{"compound": "orthorhombic TiV2B", "space_group": "Cmcm", "method": "DFT (PBE)", "formation energy [eV/atom]": -0.38}
{"compound": "orthorhombic NiReO4", "space_group": "Cmmm", "method": "r2SCAN+U", "formation energy [eV/atom]": -1.62}
{"compound": "orthorhombic Cu2GeSe3 (copper germanium selenide)", "space_group": "Pmm2", "method": "r2SCAN meta-GGA", "formation energy [eV/atom]": -0.23, "experiment": "Cu2GeSe3 (Cc): formation enthalpy -173.9 kJ/mol (powder, 298 K, EMF with a solid Cu+ electrolyte)"}
{"compound": "orthorhombic La4Mg2PdZn3", "space_group": "Immm", "method": "r2SCAN meta-GGA", "formation energy [eV/atom]": -0.38}
{"compound": "trigonal Ti2VB4C", "space_group": "P3m1", "method": "r2SCAN meta-GGA", "formation energy [eV/atom]": -0.85}
{"compound": "tetragonal SrHgF4", "space_group": "I41/amd", "method": "r2SCAN meta-GGA", "formation energy [eV/atom]": -2.92}
{"compound": "rhombohedral KCo3CrS5", "space_group": "R3m", "method": "r2SCAN meta-GGA", "formation energy [eV/atom]": -0.79}
{"compound": "tetragonal RbLiS", "space_group": "P4/nmm", "method": "r2SCAN meta-GGA", "formation energy [eV/atom]": -1.39}
{"compound": "trigonal NaScSe2", "space_group": "P3m1", "method": "r2SCAN meta-GGA", "formation energy [eV/atom]": -1.77}
{"compound": "orthorhombic BaFeO2F", "space_group": "Imma", "method": "r2SCAN meta-GGA", "formation energy [eV/atom]": -2.72}
{"compound": "Sr2Co2O5", "space_group": "Pmc21", "method": "r2SCAN+U+rVV10", "formation energy [eV/atom]": -2.10}
{"compound": "rhombohedral Lu2Fe14Co3", "space_group": "R-3m", "method": "r2SCAN meta-GGA", "formation energy [eV/atom]": -0.07}
{"compound": "Sr-åkermanite (Sr2MgSi2O7)", "space_group": "P-421m", "method": "r2SCAN meta-GGA", "formation energy [eV/atom]": -3.25, "experiment": "formation enthalpy -921.74 kcal/mol (298 K)"}
{"compound": "tetragonal Ag2TcI2Cl4", "space_group": "I4/mmm", "method": "r2SCAN+rVV10", "formation energy [eV/atom]": -0.57}
{"compound": "orthorhombic Rb7Au5O2", "space_group": "Immm", "method": "DFT (PBE)", "formation energy [eV/atom]": -0.60}
{"compound": "tetragonal Cs2MnPdCl6", "space_group": "P4/mmm", "method": "r2SCAN+U+rVV10", "formation energy [eV/atom]": -1.67}